Crystal & Symmetry & System & lab value & Functional & Remark & Result \\
\hline
CsI$_6$NaPb$_2$ & P4/mmm, #123 & - & - & GGA-PBE & - & calculated direct band gap 1.234 eV \\
Ge$_4$Si$_7$Sn & Cm, #8 & +2.25% uniaxial strain along [010], other dimensions held & - & mBJ & - & hole eff. mass (directional harmonic avg.) 0.197 m₀ \\
CdZnS2 & P3m1 & - & - & GGA-PBEsol & - & bulk modulus B$_0$ 67 GPa \\
CdI2-type magnesium bromide & - & - & - & PBE+D3(BJ) & - & bulk modulus B$_0$ 20 GPa \\
Co$_4$Fe$_5$V & P4/mmm, #123 & - & - & r²SCAN & doubtful & D(E) averaged from about 0.2 eV below to about 0.2 eV above E$_F$ 0.469 states/eV per atom; spin polarisation of the electronic states near the Fermi level -24.82 %; largest single-site spin moment (m$_{max}$) 3.005 μ_B \\
Al$_4$SSe$_2$Te & P3m1, #156 & - & - & PET-OMat-S+D3(BJ) (machine-learned potential) & - & volume per atom 25.0 Å3/atom \\
CsNaCrO3 & Cmcm & - & - & PBE+U & - & unit cell dimension a 6.034 Å; b lattice parameter 11.26 Å; cell length c 5.655 Å \\
GeSi2 & C2/m & -1.5% biaxial strain in the (001) plane & - & Tersoff (force field) & - & E(ε) − E(0) 6.190 meV/atom; average in-plane normal stress (+ tensile, − compressive) -3.213 GPa \\
Al$_2$GaInO$_6$ & R3, #146 & +2% biaxial strain in the (0001) plane & - & GGA-PBE & doubtful & hole eff. mass (directional harmonic avg.) 1.879 m₀ \\
CTiZr$_2$ & P6$_3$/mmc, #194 & +1.6% biaxial strain in the (0001) plane & - & r²SCAN & - & D(E) averaged from about 0.2 eV below to about 0.2 eV above E$_F$ 0.560 states/eV per atom \\
bismuth manganite & R3m, #160 & -2% biaxial strain in the (11-20) plane & unstrained BiMnO3 (monoclinic perovskite, C2): ordered moment = 3.2 μB (for Mn, 20 K, neutron powder diffraction) & GGA-PBE & - & D(E) averaged from about 0.2 eV below to about 0.2 eV above E$_F$ 0.130 states/eV per atom; spin polarisation of the electronic states near the Fermi level 99.13 %; largest single-site spin moment (m$_{max}$) 3.664 μ_B; E(ε) − E(0) 6.294 meV/atom; average in-plane normal stress (+ tensile, − compressive) -3.731 GPa \\
SnSi3 & Fmm2 & +3.6% shear strain between [100] and [001] & - & rSCAN & - & E(ε) − E(0) 4.335 meV/atom; shear component of the stress tensor 1.559 GPa \\
C40 tantalum digermanide & - & +3% uniaxial strain along [0001], other dimensions held & - & optB88-vdW & - & D(E) averaged from about 0.2 eV below to about 0.2 eV above E$_F$ 0.412 states/eV per atom; uniaxial stress σ (positive in tension) 9.958 GPa \\
Zr4InAlC2 & P-6m2 & - & - & LDA & - & D(E) averaged from about 0.2 eV below to about 0.2 eV above E$_F$ 0.309 states/eV per atom \\
F$_4$KMnRb & I4mm, #107 & - & - & GGA-PBEsol & - & E$_f$ -2.53 eV atom⁻¹ \\
AlGaN$_4$Sc$_2$ & C2/m, #12 & - & - & GGA-PBE & doubtful & electron effective mass m* 0.46 m₀ \\
C$_3$Ge$_2$ & R$\bar{3}$m, #166 & at 1.5 GPa & - & GFN1-xTB (tight binding) & - & volume per atom 11.2 Å3/atom \\
Al$_2$SSe & - & two-dimensional crystal & - & PET-OMat-S (machine-learned potential) & without LO-TO splitting & highest phonon wavenumber at q = 0 (without LO–TO splitting) 458 1/cm \\
B2 AlRu & - & -3% uniaxial strain along [111] & - & SevenNet-l3i5 (machine-learned potential) & - & lowest ω$_{opt}$(Γ) (< 0 if imaginary) 217.3 1/cm \\
BiO$_6$Pb$_2$Ta & I4/m, #87 & - & - & MACE-MPA-0 (machine-learned potential) & - & lowest ω$_{opt}$(Γ) (< 0 if imaginary) -120.6 1/cm \\
bismuth bromide & - & two-dimensional crystal & - & LAK & - & ionization potential (IP) 7.65 eV \\
AsFe$_4$P & P2$_1$/m, #11 & spins ferromagnetic & - & WC & doubtful: it includes the strain energy of another functional's geometry & E$_f$ -0.26 eV atom⁻¹ \\
Ge$_7$Mo$_4$Si & Pm, #6 & - & - & PET-OMAD-S (machine-learned potential) & - & volume per atom 15.2 Å3/atom \\
GaO$_7$ScSi$_2$ & C2, #5 & - & - & GGA-PBE & - & electron effective mass m* 0.62 m₀ \\
As$_2$Mn$_2$Sr & P$\bar{3}$m1, #164 & spins alternating (11-20) planes & As2Mn2Sr (trigonal CaAl2Si2-type, P-3m1): ordered moment = 3.6 μB (for Mn, neutron diffraction) & HSE03 & - & largest single-site spin moment (m$_{max}$) 4.206 μ_B \\
Zr2GeSiO8 & Cmmm & - & - & PBE0@PBE & - & calculated direct band gap 3.944 eV \\
marcasite-type FeP2 & Pnnm & +4.5% biaxial strain in the (001) plane & - & r²SCAN & without LO-TO splitting & highest phonon wavenumber at q = 0 (without LO–TO splitting) 427 1/cm \\
MnFeCo2Ni4 & Pmm2 & - & - & PET-OMat-S (machine-learned potential) & - & E$_f$ -0.07 eV atom⁻¹ \\
AuCrS2 & P-3m1 & - & AuCrS2 (R3m): volume = 18.78 Å³/atom (diffraction) & GGA-PBE & - & volume per atom 17.3 Å3/atom \\
CsH$_6$KO$_6$Sn & R3, #146 & +2% biaxial strain in the (0001) plane & - & MACE-MPA-0 (machine-learned potential) & - & volume per atom 12.7 Å3/atom \\
MnNbSi & P$\bar{6}$2m, #189 & +3% biaxial strain in the (0001) plane & - & SCAN & - & D(E) averaged from about 0.2 eV below to about 0.2 eV above E$_F$ 0.862 states/eV per atom; spin polarisation of the electronic states near the Fermi level -53.16 %; largest single-site spin moment (m$_{max}$) 2.699 μ_B \\
Al$_2$PSb & P$\bar{4}$m2, #115 & - & - & GGA-PBE & without LO-TO splitting & highest phonon wavenumber at q = 0 (without LO–TO splitting) 373 1/cm \\